Computed values

ordered VSe₁.₇₅S₀.₂₅ in P3m1, #156, spins alternating (0001) planes; rVV10; volume: 20.5 Å³/atom
HfFe2Pd9 in P4/mmm, +2% biaxial strain in the (110) plane; HSE12s; net moment: 0.77 μB/atom
HfZrSbP in P-6m2, on the lattice of HfZrAsP; PET-MAD-S 1.6 (machine-learned potential); bulk modulus: 163 GPa
Au3 Ni1 in I4/mmm, #139; DFT-r2SCAN; mean Fermi velocity: 5.664 10⁵ m/s
Ag1 Hg1 Pd2 in Fm3̄m, #225; DFT-r2SCAN; energy of formation: -0.19 eV/atom
Cl1 Cs2 I3 Sr1 in Immm, #71, on the lattice of Cs2CaClI3; DFT-r2SCAN; elastic Debye temperature: 107.6 K
F3 Mn1 in C2/c, #15, spins parallel; DFT-PBEsol; volume: 13.9 Å³/atom; vs experiment: F3 Mn1 (C2/c): volume 12.55 Å³/atom (diffraction)
Ca2 N5 Zr2 in P4/mmm, #123; MACE-MPA-0 (machine-learned potential); elastic constant C11: 131.2 GPa; elastic constant C12: 138.9 GPa; elastic constant C13: 90.00 GPa; elastic constant C33: 161.8 GPa; elastic constant C44: 32.52 GPa
Hg1 S5 Se1 Zn5 in P3m1, #156; DFT-PBEsol; energy of formation: -0.68 eV/atom
AgHg2GaTe4 in I-4; DFT-PBEsol; density: 7.035 g/cm³; mean distance to the nearest neighbour: 2.700 Å; lattice constant a: 6.361 Å; lattice constant c: 12.71 Å; mean distance from the Ag site to its 4 nearest neighbours: 2.725 Å
Nb1 Te4 in P4/mcc, #124, +2.25% uniaxial strain along [001]; PET-OMAD-S+D3(BJ) (machine-learned potential); volume: 27.1 Å³/atom; vs experiment: unstrained Nb1 Te4 (P4/mcc): volume 27.67 Å³/atom (diffraction)
Fe4 Mn1 Ni15 in P4/mmm, #123; DFT-r2SCAN; volume: 10.9 Å³/atom
Ag1 Cs1 F6 in R3̄, #148; DFT-HSE06; density: 3.843 g/cm³; mean distance to the nearest neighbour: 2.041 Å; lattice constant a: 8.081 Å; lattice constant c: 8.131 Å; mean distance from the Ag site to its 6 nearest neighbours: 1.876 Å
C10H6F2AuI4N2 in P-1; r2SCAN+D3(BJ) (remark: doubtful: the average over energy may be far from the value at the Fermi level itself, and can even change the other way); density of states within about 0.4 eV of the Fermi level: 0.109 states/eV per atom
K1 Na2 Se4 V1 in I4̄2m, #121; PET-OMat-S+D3(BJ) (machine-learned potential); energy of formation: -0.91 eV/atom
Lu3NiGa2Zn3 in P-62m; DFT-r2SCAN; energy of formation: -0.55 eV/atom